Calculated properties

Formula & Space group & Case & Method & Remark & Result & experiment \\
\hline
CoCu₃ & Cmmm & - & DFT (PBEsol) & - & longest Cu–X distance (X = first-shell neighbor) 2.527 Å & - \\
Pd3Al7 & Im-3m & - & DFT-LDA & - & formation energy per atom -0.60 eV/atom & - \\
MgGa2GeN4 & I-4 & +1.5% biaxial strain in the (001) plane & DFT (PBE) & - & cell volume per atom 12.3 Å^3/atom & - \\
VReSTe₃ & P3m1 & external pressure of 2 GPa & PBE+D3(BJ) & - & N(E) within ~0.2 eV of EF 0.710 states/eV per atom & - \\
TlAl₂P₃ & I4̄m2 & - & DFT (PBE) & - & Debye temperature derived from elastic moduli 349.7 K & - \\
ordered Mg₀.₂₅Cd₀.₂₅Hg₀.₅Te & Pmm2 & -1.5% [001] uniaxial strain & DFT (r2SCAN) & - & longest Hg–X distance (X = first-shell neighbor) 2.852 Å; average Poisson strain 0.600 % & - \\
In₂NSb & R3m & - & DFT (PBE) & - & N(E) within ~0.2 eV of EF 0.353 states/eV per atom & - \\
Co2NI & P3m1 & - & DFT (PBE) & doubtful & mass density 6.835 g/cm3; mean nearest-neighbour distance 2.027 Å; unit-cell edge length a 3.330 Å; c-axis length 6.548 Å; ⟨d⟩ from the I site to its 4 NNs 2.725 Å & - \\
PtNi3GeSi3 & Pm & +1.6% biaxial strain in the (001) plane, other dimensions held & DFT (r2SCAN) & - & calculated Eg 0.00 eV & - \\
EuVO₄ & I4₁/amd & - & DFT (r2SCAN) & - & magnetic moment 1.00 μB/atom & - \\
Bi₂Se₃ & - & freestanding sheet & hybrid DFT (HSE06) & - & E_vac − E_CBM 4.88 eV & - \\
PbBi₂Te₄ & - & freestanding sheet & PBEsol+SOC & - & E_vac − E_CBM 4.92 eV & - \\
CoNi₂Ge₆ & I4/mmm & biaxial ε∥ = -1%, (001) plane & DFT (PBE) & - & strain component in the direction normal to (001) 1.233 % & - \\
AsScSeTe₂ & R3m & - & DFT-LDA & - & lowest zone-center optical phonon frequency (negative if imaginary) 51.33 cm⁻¹ & - \\
Au₂ZnSnS₄ & I4̄ & - & DFT (r2SCAN) & - & formation energy per atom -0.32 eV/atom & - \\
clausthalite (PbSe) & - & external pressure of 2 GPa & DFT (r2SCAN) & - & conduction-band effective mass 0.14 m_e & PbSe (Fm-3m) at ambient pressure: electron mass 0.3 m_e (density-of-states) \\
IrNiSi & F-43m & - & PET-OMat-S (machine-learned potential) & - & cell volume per atom 14.3 Å^3/atom & - \\
ordered BaHf₀.₅Zr₀.₅O₃ & P4/mmm & - & DFT (r2SCAN) & - & cell volume per atom 14.7 Å^3/atom & - \\
ZrTaSiGe & Pmn2₁ & - & PET-OMat-S (machine-learned potential) & without LO-TO splitting & highest optical phonon frequency at Γ 391 cm⁻¹ & - \\
W₂MoS₆O₃ & Cmmm & external pressure of 2 GPa & DFT (r2SCAN) & - & N(E) within ~0.4 eV of EF 0.248 states/eV per atom & - \\
MnNbGa2 & Pmn21 & - & DFT (r2SCAN) & not the ground state & magnetic moment 0.60 μB/atom & - \\
Sr₂TiSnO₆ & P4/mmm & +0.5% [100] uniaxial strain & rigid-ion Morse (force field) & - & strain energy Es 0.248 meV atom⁻¹; σ (uniaxial, tension positive) 1.232 GPa & - \\
YSc₄GaN₆ & Cmmm & - & PET-MAD-S 1.6 (machine-learned potential) & - & G_Hill 140.2 GPa; polycrystalline Young's modulus (Hill) 335.9 GPa; ν_VRH 0.198; polycrystalline longitudinal sound velocity 8.625 km/s; transverse elastic wave velocity in the polycrystal 5.291 km/s; Debye temperature derived from elastic moduli 766.4 K & - \\
K2MnCoF6 & P4/mmm & +2.4% uniaxial strain along [100] & DFT (PBEsol) & not the ground state & c-axis length 8.222 Å; mass density 3.669 g/cm3; mean nearest-neighbour distance 2.192 Å; smallest first-neighbour distance of cobalt 2.019 Å; longest Co–X distance (X = first-shell neighbor) 2.086 Å; average Poisson strain -0.778 % & - \\
Mg2SnSiO6 & R3 & +3.6% uniaxial strain along [0001] & DFT (r2SCAN) & - & strain energy Es 10.17 meV atom⁻¹; σ (uniaxial, tension positive) 8.966 GPa & - \\
ScAlN2 & R-3m & +3% uniaxial strain along [11-20] & AM05 & - & direction-averaged hole mass mh (harmonic mean) 0.472 m_e; strain energy Es 10.24 meV atom⁻¹; σ (uniaxial, tension positive) 10.97 GPa & - \\
ordered HgSe₀.₅Te₀.₅ & R3̄m & - & DFT (PBEsol) & - & formation energy per atom -0.07 eV/atom & - \\
TaVN₂ & Pmm2 & - & SevenNet-l3i5 (machine-learned potential) & - & lowest zone-center optical phonon frequency (negative if imaginary) -77.93 cm⁻¹ & - \\
ZrGeO₄ & Cmmm & - & PBE+U & - & K0 199 GPa & ZrGeO4 (I41/a): bulk modulus 238 GPa (high-pressure angle-dispersive powder X-ray diffraction) \\
ScNbO₄ & P4̄m2 & - & GW (G₀W₀@PBE) & - & calculated Eg 2.90 eV & ScNbO4 (monoclinic wolframite-type, P2/c): band gap 4.8 eV (powder, UV-vis diffuse reflectance) \\
Ti5CN4 & C2/m & -2% biaxial strain in the (001) plane & DFT-LDA & - & N(E) within ~0.2 eV of EF 0.341 states/eV per atom & - \\
ordered Hf₀.₅Zr₀.₅Cl₄ & P2 & - & PBE+D3(BJ) & doubtful & conduction-band effective mass 6.75 m_e & - \\